Simulation summary

ordered Zr0.5Ti0.5S3 [P-1, No. 2] | HSE06+D3(BJ) | ΔE_f: -1.41 eV/atom
In2CN2O2 [P63/mmc] | DFT-HSE06 | computed E_g (direct): 3.407 eV
MoReS4 [P-6m2, No. 187], at 1 GPa | rev-vdW-DF2 | computed energy band gap: 0.00 eV
AlGa2N4Sc [Pm, No. 6], at 6 GPa | DFT-r2SCAN (remark: doubtful) | orientationally averaged effective hole mass (harmonic average): 1.124 m₀
wolframite-type nickel(II) molybdate, +1.6% uniaxial strain along [010], other dimensions held | DFT-HSE06 | magnetic moment per atom: 0.33 Bohr magnetons per atom
TaW7 [I4/mmm, No. 139] | DFT-HSE06 | density of states N(E) averaged over approximately E_F ± 0.2 eV: 0.264 states/eV per atom | Hill shear modulus: 157.0 GPa | Hill Young's modulus E_H: 403.9 GPa | C11: 521.4 GPa | C12: 234.4 GPa | C13: 191.6 GPa
Al4BaPbS8 [P422, No. 89], -1.5% biaxial strain in the (100) plane | DFT-r2SCAN | ΔE vs. the undeformed cell: 3.417 meV per atom | mean in-plane normal stress in the tension-positive convention: -1.473 GPa
MoO8Ta2 [Cmm2, No. 35] | DFT-PBEsol | orientationally averaged effective hole mass (harmonic average): 2.395 m₀
Al3O8ScZn2 [Cm, No. 8] | MACE-MPA-0 (machine-learned potential) (remark: without LO-TO splitting) | highest Γ-point phonon frequency: 698 1/cm
HfNV2 [P4/nmm, No. 129] | PET-OMat-S (machine-learned potential) (remark: doubtful: the cell is unstable against strain in DFT) | bulk modulus B: 201 GPa
BiLaNa2S4 [P2/m, No. 10] | DFT-HSE06 | computed energy band gap: 2.57 eV
nitrogen(IV) oxide [P-1, No. 2], at 4.5 GPa | HSE06+D3 | mean atomic volume: 10.8 Å^3/atom; vs lab value: NO2 (P21/c) at ambient pressure: volume 13.54 Å³/atom (228 K, diffraction)
L10 AuCu [P4/mmm], -4.5% biaxial strain in the (100) plane, other dimensions held | DFT-r2SCAN | density of states N(E) averaged over approximately E_F ± 0.2 eV: 0.265 states/eV per atom | mean magnitude of the group velocity on the Fermi surface: 11.92 10⁵ m/s | ΔE vs. the undeformed cell: 71.66 meV per atom | mean in-plane normal stress in the tension-positive convention: -19.49 GPa
Ni5PbSi [P4/mmm, No. 123] | DFT-HSE06 (remark: doubtful: it includes the strain energy of another functional's geometry) | ΔE_f: -0.16 eV/atom
HfTiGe [P4/nmm], +3% biaxial strain in the (110) plane | M06-SX | computed energy band gap: 0.00 eV
Pb2NbTaO6 [P4/mmm], at 8 GPa | r2SCAN-L | density of states N(E) averaged over approximately E_F ± 0.2 eV: 0.415 states/eV per atom